Computed values

- Ca8P2SbAsI4 in P-1: PBE+D3(BJ) mean atomic volume 30.2 Å^3/atom
- MoTaW in Amm2: r²SCAN mean atomic volume 16.5 Å^3/atom
- MgZnF4 in P-421m: SevenNet-l3i5 (machine-learned potential) mean atomic volume 11.8 Å^3/atom
- Cd2Te3Zn in P3m1: GGA-PBEsol mean atomic volume 31.8 Å^3/atom
- InN3ScY in P2/m: LDA mean atomic volume 12.4 Å^3/atom
- N2Zr3 in R-3c: PET-OMat-S (machine-learned potential) mean atomic volume 14.5 Å^3/atom
- Cd3S3Se2Zn2 in P1: Stillinger-Weber (force field) mean atomic volume 23.8 Å^3/atom
- In5GaN6 in P-4m2: SCAN mean atomic volume 14.8 Å^3/atom
- diamond-cubic Ge in Fd-3m: SevenNet-l3i5 (machine-learned potential) mean atomic volume 23.8 Å^3/atom [lab value: volume = 22.63 Å³/atom (diffraction)]
- K3Ni2O4Rb in Amm2: GGA-PBE mean atomic volume 21.5 Å^3/atom
- Hf4N3 in Fmmm: PET-OMat-S (machine-learned potential) mean atomic volume 13.3 Å^3/atom
- BaCu4O4Sr in I-4m2: rigid-ion Morse (force field) (remark: doubtful: it relaxed to a cell whose proportions differ from the given one's by over 8%) mean atomic volume 14.9 Å^3/atom
- GeTlY in Cmcm: GGA-PBE mean atomic volume 24.6 Å^3/atom
- BrCl5Cs2Pb2 in I4/mmm: PET-MAD-S 1.6+D3(BJ) (machine-learned potential) mean atomic volume 36.8 Å^3/atom
- As3Ga4In2N3 in Cm: GGA-PBE mean atomic volume 18.6 Å^3/atom
- BaCa3N4Zn2 in Amm2: GGA-PBE mean atomic volume 18.2 Å^3/atom
- GePt2Si in Pm: PET-OMat-S (machine-learned potential) mean atomic volume 16.1 Å^3/atom
- rock-salt NY: PET-OMat-S+D3(BJ) (machine-learned potential) mean atomic volume 14.4 Å^3/atom [lab value: volume = 14.50 Å³/atom (diffraction)]
- WMoS2Te2 in Cm: PET-OMAD-S+D3(BJ) (machine-learned potential) mean atomic volume 19.3 Å^3/atom
- GeO4Si in C222_1: GGA-PBE mean atomic volume 15.0 Å^3/atom
- AlAsGaSb in R3m: LDA mean atomic volume 25.1 Å^3/atom
- CoCuNi in I4mm: PET-OMat-S (machine-learned potential) mean atomic volume 11.1 Å^3/atom
- tetragonal O2Zr: PET-OMAD-S (machine-learned potential) mean atomic volume 11.1 Å^3/atom [lab value: volume = 11.13 Å³/atom (diffraction)]
- CSi in Iba2: r²SCAN mean atomic volume 10.1 Å^3/atom [lab value: CSi (24-layer polytype, R3m): volume = 10.37 Å³/atom (diffraction)]
- Al2GaInO6 in Cm: MACE-MPA-0 (machine-learned potential) mean atomic volume 11.3 Å^3/atom
- Be3SSe3Zn in R3m: RPBE mean atomic volume 18.4 Å^3/atom
- HgLi4Na2Pb in P4/mmm: r²SCAN mean atomic volume 20.7 Å^3/atom
- orthorhombic MnP in Pnma: GGA-PBE mean atomic volume 11.9 Å^3/atom [lab value: volume = 12.34 Å³/atom (diffraction)]
- rhombohedral P: LDA mean atomic volume 15.0 Å^3/atom [lab value: P (Cmce): volume = 19.03 Å³/atom (293 K, diffraction)]
- Mo in Im-3m: EAM (force field) mean atomic volume 15.6 Å^3/atom [lab value: volume = 15.58 Å³/atom (diffraction)]
- Zn4SSe3 in R3m: GGA-PBEsol mean atomic volume 21.5 Å^3/atom
- Bi2Sb2S3Te3 in Cm: PBE+D3(BJ) mean atomic volume 29.0 Å^3/atom